First-principles data

Task: estimate the PET-MAD-S 1.6 (machine-learned potential) result for ordered Mg$_{0.25}$Cd$_{0.75}$Se in #215.
Answer: volume per atom 28 Å3/atom

Task: estimate the DFT-r2SCAN result for α-AgGaO2 in R-3m (+6.75% shear strain between [1-100] and [11-20]).
Answer: calculated electronic band gap 1.0 eV
Measurements on unstrained AgGaO2 (R-3m) find an optical gap of 2.38 eV (optical onset).

Q: What does HSE06+D3(BJ) give for Zr$_3$S$_2$Se$_4$ in #164 (-1% (0001) biaxial strain)?
A: The calculated min. direct gap is 1.303 eV, the energy relative to the unstrained structure is 2.304 meV atom⁻¹ and the direction-averaged in-plane stress σ$_{ip}$ (positive for tension) is -1.640 GPa.

Task: estimate the r2SCAN0 result for Be$_2$CdS$_2$Se in #44.
Answer: calculated electronic band gap 3.6 eV

Task: estimate the PET-OMat-S (machine-learned potential) result for InCu$_6$Sb in #187.
Answer: C44 58.78 GPa, ν$_H$ 0.292, speed of sound (longitudinal, polycrystalline) 4.257 km s⁻¹, transverse elastic wave velocity in the polycrystal 2.305 km s⁻¹ and Debye temperature from elastic constants 313.4 K

Task: estimate the DFT-HSE06 result for ordered Sr$_{0.75}$Ca$_{0.25}$O in #221 (-1% strain applied along the [001] axis).
Answer: calculated min. direct gap 4.778 eV, energy relative to the unstrained structure 0.963 meV atom⁻¹ and stress along the uniaxial loading direction (positive for tension) -1.721 GPa

Task: estimate the r2SCAN+rVV10 result for MgSrF2 in R-3m.
Answer: calculated electronic band gap 0.0 eV

Q: What does GW (G0W0 from HSE06) give for BiCa$_2$ScO$_6$ in #146?
A: The calculated electronic band gap is 4.7 eV.

Task: estimate the r2SCAN+SOC result for BiCu$_3$S$_4$ in #121.
Answer: heat of formation -0.3 eV per atom

Q: What does PET-OMAD-S (machine-learned potential) give for InLuY$_2$Mg$_2$ in #164 (-1.5% (0001) biaxial strain)?
A: The volume per atom is 25 Å3/atom.

Q: What does CHGNet 0.3.0 (machine-learned potential) give for Pt4AlGa3Ge4 in P-43m (-2% uniaxial strain along [001])?
A: The softest optical mode frequency at q = 0 (negative if unstable) is -51.47 1/cm.

Task: estimate the PET-OMAD-S (machine-learned potential) result for Na2SrSnCl6 in R3.
Answer: heat of formation -1.8 eV per atom